- manganese aluminum boride MAB phase, +2% uniaxial strain along [001], other dimensions held: DFT (PBEsol) theoretical band gap Eg 0.00 eV [experimental value: unstrained Mn2AlB2 (Cmmm): band gap = 0 eV (metallic, no gap)]
- lanthanum thallium telluride LaTlTe2 [R-3m]: WC theoretical band gap Eg 1.07 eV
- C4H5N3O2 [P1], at 1 GPa: HSE06+D3 theoretical band gap Eg 3.21 eV
- B2 MgLa: rVV10 theoretical band gap Eg 0.00 eV [experimental value: band gap = 0 eV (a metal, no gap)]
- Ba2Y2Si2O [I4/mmm]: r2SCAN meta-GGA theoretical band gap Eg 0.00 eV
- Ti3Co2Au3 intermetallic [P-62m], at 2 GPa: DFT (PBEsol) theoretical band gap Eg 0.00 eV
- GeSi5C6 [P-4m2], on the lattice of SnSi5C6: MN12-SX theoretical band gap Eg 2.36 eV
- cobalt zirconium nitride CoZr4N5 [I4/m], no spin: HISS theoretical band gap Eg 0.00 eV